Calculations on SrZnF4 [I41/a] with r2SCAN yield an E_form of -3.40 eV/atom.
With r2SCAN, we obtain for Zr15InSi16 [Cm, no. 8] an E_form of -0.85 eV/atom.
With r2SCAN, we obtain for ThIr2 [Fd-3m, no. 227] an E_form of -0.86 eV/atom. When it is measured, the formation enthalpy is -234 kJ/mol (give or take 0.035, by high-temperature direct synthesis calorimetry).
With r2SCAN, we obtain for Pb2Pa2O7 [P1, no. 1] an E_form of -2.89 eV/atom.
With r²SCAN+U, we obtain for Y2MnFeO6 [P21/c, no. 14] an E_form of -2.95 eV/atom.
With r2SCAN, we obtain for PbIr2O6 [P-31m, no. 162] an E_form of -0.92 eV/atom.
With r2SCAN, we obtain for ordered In0.75Ga0.25N [Cm, no. 8] an E_form of -0.19 eV/atom.
Calculations on Li2PbO3 [C2/c, no. 15] with r2SCAN yield an E_form of -1.58 eV/atom.
Calculations on Ba23Sr8PdO32 [Pmmm] (no spin) with r²SCAN0 yield an E_form of -2.67 eV/atom.
With r2SCAN, we obtain for ordered TiSn0.25Si1.75 [P-1, no. 2] an E_form of -0.42 eV/atom.
With r2SCAN, we obtain for A15 Nb3Bi an E_form of -0.05 eV/atom.
With r²SCAN+rVV10, we obtain for h-BN-type MgO an E_form of -2.95 eV/atom. Experimentally, MgO (Fm-3m) has a formation enthalpy of -601.7 kJ/mol (298 K, Kubaschewski thermochemical tables).
With r²SCAN+rVV10, we obtain for CuNbO3 [C2/m, no. 12] an E_form of -2.17 eV/atom.
With r2SCAN, we obtain for WNi3 [I4/mmm] an E_form of -0.04 eV/atom.
With r2SCAN, we obtain for TmMoO4 [P-1, no. 2] an E_form of -2.91 eV/atom.
With r2SCAN, we obtain for Hf3Pd4As4 [Pm, no. 6] an E_form of -0.85 eV/atom.
With r2SCAN, we obtain for Sc6GeS3 [P21/m, no. 11] an E_form of -1.46 eV/atom.
Calculations on antiperovskite Yb3SnO [Pm-3m] with r2SCAN yield an E_form of -1.78 eV/atom.
Calculations on tetragonal spinel LiZnNbO4 [P4322, no. 95] with r²SCAN+rVV10 yield an E_form of -2.50 eV/atom.
With r2SCAN, we obtain for SrNi4Cu8 [I4/mmm, no. 139] an E_form of 0.01 eV/atom.
Calculations on TiTa3Si2 [Fmm2, no. 42] with r2SCAN yield an E_form of -0.65 eV/atom.
Calculations on Ag5Se3 [P-1, no. 2] with r2SCAN yield an E_form of -0.08 eV/atom.
Calculations on Li24Nb7MoO32 [Cm, no. 8] with r2SCAN yield an E_form of -2.57 eV/atom.
Calculations on Pb5Bi4 [P21/m] with r²SCAN+rVV10 yield an E_form of 0.03 eV/atom.
Calculations on Mn2Fe3Ga3 [C2/m, no. 12] with r2SCAN yield an E_form of -0.03 eV/atom.
With r2SCAN, we obtain for BaLa2O2 [I4/mmm, no. 139] (no spin) an E_form of -2.41 eV/atom.
Calculations on SrCa26F54 [Fm-3m] with r2SCAN yield an E_form of -4.26 eV/atom.
With r²SCAN+rVV10, we obtain for CrSBr [Pmmn] an E_form of -1.07 eV/atom.
Calculations on GaSe2 [C2/m] with r²SCAN+rVV10 yield an E_form of -0.42 eV/atom.
With r2SCAN, we obtain for Pd3Cu3Ga2 [P-4m2, no. 115] an E_form of -0.38 eV/atom.
With r2SCAN, we obtain for SrSn2O3 [Pcca, no. 54] an E_form of -1.97 eV/atom.
With PBEsol, we obtain for Ti2TlC MAX phase an E_form of -0.67 eV/atom.